compound & space group & case & theory & remark & result & expt. \\
\hline
Ba8Mn3Os4WO24 & R-3m & - & r2SCAN+U & - & bulk modulus 147 GPa & - \\
MnCo2Ir & Fm-3m & - & DFT (r2SCAN) & - & net magnetic moment μ 2.2 Bohr magnetons per atom & - \\
Sn3SiO5 & P2/c & - & r2SCAN+rVV10 & - & enthalpy of formation -1.9 eV atom⁻¹ & - \\
As2Se3 (101) surface & Pnma & - & r2SCAN+D4 & - & surface energy per unit area 0.2 J/m² & - \\
Zr9C8Sb2 & R-3m & - & DFT (r2SCAN) & - & net magnetic moment μ 0.0 Bohr magnetons per atom & - \\
Sc2HfN & P63/mmc & - & DFT (r2SCAN) & the magnetic order is undecided & site magnetic moment (max.) 0.40 μ_B; μ0M 0.13 T; unsigned degree of spin polarisation at EF 11 %; FM stabilisation energy against the most favourable competing order 0.0 meV per magnetic atom & - \\
LaPdCu2 & Pmma & - & a learned potential, Reuss's bound at 300 K, on a structure that the potential relaxed and DFT didn't & - & Reuss bulk modulus at 300 K from a machine-learning interatomic potential 92.5 GPa & - \\
NiB8 & Imma & - & DFT (r2SCAN) & - & net magnetic moment μ 0.0 Bohr magnetons per atom & - \\
HfTi2N4 & C2/m & - & DFT (r2SCAN) & - & enthalpy of formation -1.7 eV atom⁻¹ & - \\
Li6Ir2O7 & C2/m & - & DFT (r2SCAN) & - & FM stabilisation energy against the most favourable competing order -165 meV per magnetic atom & - \\
Ba4Ru3O12 & R-3m & - & DFT (r2SCAN) & - & density 6.68 g/cm3; E_hull (compound itself excluded from the hull) -21 meV per atom; atomization energy per atom 5.28 eV atom⁻¹; density of states at the Fermi level 0.44 per eV per atom & - \\
Y3O4 & P21/c & - & DFT (r2SCAN) & - & V/N 16 Å³ per atom & - \\
TiTa3O6 & R-3 & - & HSE06 with spin-orbit coupling & - & Eg,dir − Eg (HSE06+SOC) 0.10 eV; SOC-induced band gap narrowing (HSE06) 0.01 eV & - \\
NiNb2N4 & Pmc21 & - & DFT (r2SCAN) & - & calculated min. direct gap 1.34 eV & - \\
FeSeF7 & R3m & - & r2SCAN+U+rVV10 & - & calculated band gap Eg 3.4 eV & - \\
Mn3Pd (31-1) surface & Immm & - & DFT (r2SCAN) & - & surface energy per unit area 1.6 J/m² & - \\
CaBi2ZrS6 & C2 & - & DFT (r2SCAN) & - & enthalpy of formation -1.2 eV atom⁻¹ & - \\
Ir2Zn3Sn5 & P4/mmm & - & DFT (r2SCAN) & the magnetic order is undecided & site magnetic moment (max.) 0.13 μ_B; μ0M 0.02 T; unsigned degree of spin polarisation at EF 1 %; FM stabilisation energy against the most favourable competing order 1 meV per magnetic atom & - \\
La11CoNiSb10Te (-111) surface & P1 & - & DFT (r2SCAN) & - & surface energy per unit area 0.8 J/m² & - \\
GeIrO4 & P21/c & - & hybrid DFT (HSE06) & - & calculated min. direct gap 1.61 eV; density 9.16 g/cm3 & - \\
NaLiS & P4/nmm & - & AFQMC on cohesion (against r2SCAN+rVV10) & - & AFQMC correction to the cohesive energy 0.00 eV atom⁻¹ & - \\
Ni3S2 & R32 & - & DFT (r2SCAN) & - & density 6.08 g/cm3; E_hull (compound itself excluded from the hull) -43 meV per atom; atomization energy per atom 4.41 eV atom⁻¹; density of states at the Fermi level 0.40 per eV per atom & density 5.82 g/cm³ (heazlewoodite), cohesive energy 4.3 eV per atom \\
B3AsP2 (312) surface & Imm2 & - & r2SCAN+rVV10 & - & surface energy per unit area 2.1 J/m² & - \\
Sb2O3 & Pccn & - & r2SCAN+U+rVV10 & - & V/N 16 Å³ per atom & volume 16.56 Å³/atom (diffraction) \\
Ra2Ba4Au3Sb3 & P-3m1 & - & r2SCAN+rVV10 & - & V/N 35 Å³ per atom & - \\
Na4SiTe4 (110) surface & P-43m & - & DFT (r2SCAN) & - & surface energy per unit area 0.1 J/m² & - \\
ScSiBi4 & P-1 & - & r2SCAN+rVV10 & - & density 8.50 g/cm3; E_hull (compound itself excluded from the hull) 69 meV per atom; atomization energy per atom 3.43 eV atom⁻¹; density of states at the Fermi level 0.32 per eV per atom & - \\
NiAl3Ge3 & Cmmm & - & DFT (r2SCAN) & - & V/N 19 Å³ per atom & - \\
Ge3Se4 & P212121 & - & r2SCAN+rVV10 & - & calculated min. direct gap 0.82 eV & - \\
PdGaF7 & Immm & - & r2SCAN+rVV10 & - & site magnetic moment (max.) 0.96 μ_B; μ0M 0.00 T; FM stabilisation energy against the most favourable competing order -9 meV per magnetic atom & - \\
NaBO2 & R-3c & - & DFT (r2SCAN) & - & bulk modulus 54 GPa & - \\
Ba2HfNb4O9 & P4/mmm & double counting: following, bands: r2scan, kelvin: 600 & r2SCAN+DMFT at 600 K, paramagnetic & - & DMFT gap in the paramagnetic phase 0.0 eV; mass enhancement m*/m from DFT+DMFT 1.15; coefficient of the T-linear electronic heat capacity per formula unit in DMFT 8.9 mJ/(mol K²); largest long-lived local moment along one axis in paramagnetic DMFT 0.13 μ_B; maximum DMFT instantaneous local moment √⟨m_z²⟩ 1.53 μ_B & - \\